MS2 run on ThCr2Si2-type SrPd₂Sb₂ (I4/mmm) finished: formation energy per atom = -0.80 eV/atom
PBE+D3(BJ) run on AuInCl₄ (C2/m) finished: volume per atom = 25.7 Å³/atom
LDA run on NiCu₄Al₅ (C2/m) finished: computed Eg = 0.00 eV
PBEsol run on Ba₂AuSbSe₄ (Pmmm) finished: computed Eg = 0.00 eV
revPBE run on LiCuIn₂ (F4̄3m) finished: near-Fermi-level density of states (DOS, window half-width ≈ 0.2 eV) = 0.292 states/eV per atom
HSE06@PBE run on ordered Sn₀.₁Si₀.₄Ge₀.₅ (I4̄) finished: computed direct band gap = 1.781 eV
PBE run on Ti₃VWC₅ (R3m), strained +3% in shear between [0001] and [11̄00] finished: near-Fermi-level density of states (DOS, window half-width ≈ 0.2 eV) = 0.401 states/eV per atom, E(ε) − E(0) = 5.888 meV atom⁻¹, shearing stress (τ) = 6.266 GPa
PBEsol+U run on ordered Ta₀.₅Nb₀.₅VO₅ (Pm) finished: computed direct band gap = 1.424 eV
PBE run on Lu₂CuGa₈ (P4/mmm) finished: softest optical mode frequency at q = 0 (negative if unstable) = 56.59 1/cm
PBE run on WReS₃Se, 2D sheet, uniaxial strain εyy = +1.5%, y in-plane and ⊥ shortest lattice vector finished: in-plane transverse strain = -0.408 %
PET-OMat-S (machine-learned potential) run on SnWO₅ (Pmn2₁), (010)-plane biaxial strain: -3% (remark: doubtful) finished: E(ε) − E(0) = 33.00 meV atom⁻¹, mean biaxial stress (tension positive) = -12.73 GPa
r²SCAN run on cubic cesium lead chloride finished: volumetric mass density = 4.059 g cm⁻³, mean nearest-neighbour (NN) spacing = 3.072 angstrom, lattice parameter a = 5.674 angstrom, mean distance d_avg of the 2 nearest atoms from the Cl site = 2.837 angstrom; vs measured: density = 4.168 g/cm³ (cubic perovskite, 323 K, X-ray), a = 5.605 Å (cubic)
PET-OMAD-S+D3(BJ) (machine-learned potential) run on GaB₇N₈ (Imm2) finished: volume per atom = 9.8 Å³/atom
r2SCAN+D3(BJ) run on CdZnCl4 (C2/m) finished: formation energy per atom = -1.39 eV/atom
LDA run on W2MoN3 (R32), R32 order with 58% unlike pairs finished: volume per atom = 9.9 Å³/atom
PBEsol run on rutile WO2 (P42/mnm) finished: lattice parameter a = 4.966 angstrom, lattice constant c = 2.677 angstrom, volumetric mass density = 10.86 g cm⁻³, mean nearest-neighbour (NN) spacing = 1.969 angstrom; vs measured: WO2 (monoclinic, P21/c): density = 10.8 g/cm³ (298 K)
MACE-MPA-0+D3(BJ) (machine-learned potential) run on ordered Hf₀.₅Zr₀.₅O₂ (P4̄m2) finished: K0 = 188 GPa
PBEsol run on SnCdBi₄Te₈, 2D sheet (remark: doubtful) finished: EA = 5.07 eV
GFN1-xTB (tight binding) run on In4P2AsSb (P-4m2), +1.5% biaxial strain in the (001) plane (remark: without LO-TO splitting) finished: highest-frequency Γ mode without LO–TO splitting = 323 1/cm
PBE+D3(BJ) run on InGaS2 (R3m) finished: stiffness matrix element C13 = 12.31 GPa, stiffness matrix element C33 = 38.21 GPa, stiffness matrix element C44 = 10.42 GPa, polycrystalline Poisson's ratio ν (Hill average) = 0.255
PBE0@PBE run on ordered In₀.₅Ga₀.₅O, 2D sheet (remark: doubtful) finished: EA = 6.03 eV
SevenNet-0 (machine-learned potential) run on BaInO₂I (Cmcm) finished: G_VRH = 14.61 GPa, VRH Young's modulus = 38.11 GPa, polycrystalline Poisson's ratio ν (Hill average) = 0.304, polycrystalline P-wave velocity = 3.194 km/s, shear sound speed (polycrystalline) = 1.695 km/s, θD from elastic constants = 188.4 K
PBE run on Cs₂MoNaF₆ (Fm3̄m), (111)-plane biaxial strain: +2.4% finished: maximum site-projected spin moment = 1.714 μB, E(ε) − E(0) = 4.015 meV atom⁻¹, mean biaxial stress (tension positive) = 1.405 GPa
PBE+D3 run on ordered AlTe₀.₅Se₀.₂₅S₀.₂₅ (P3m1) finished: electron effective mass m* = 0.45 m0
PET-OMAD-S (machine-learned potential) run on CSi₃ (P4̄m2) finished: softest optical mode frequency at q = 0 (negative if unstable) = 211.1 1/cm
B3LYP run on Al₂NP (P3m1), (0001) plane strained biaxially by -4.5%, remaining dimensions unchanged finished: computed direct band gap = 0.378 eV
CHGNet 0.3.0 (machine-learned potential) run on Ni3TeO6 (R3) finished: volume per atom = 10.8 Å³/atom; vs measured: volume = 10.37 Å³/atom (292 K, diffraction)
HSE06 run on ordered HgCl₀.₅Br₁.₅, 2D sheet finished: ionisation energy = 8.09 eV
PET-OMat-S (machine-learned potential) run on Ba2ScTaO6 (P4/mmm), -1.2% biaxial strain in the (001) plane finished: volume per atom = 14.2 Å³/atom
PET-MAD-S 1.6+D3(BJ) (machine-learned potential) run on CuHFCl (R3m), -1% biaxial strain in the (0001) plane finished: E(ε) − E(0) = 1.079 meV atom⁻¹, mean biaxial stress (tension positive) = -0.993 GPa
SCAN run on Cd₂AlO₄ (Fd3̄m) (remark: doubtful) finished: near-Fermi-level density of states (DOS, window half-width ≈ 0.4 eV) = 0.583 states/eV per atom
PBEsol run on palladium(II) selenide (P6₃/mmc) finished: formation energy per atom = -0.29 eV/atom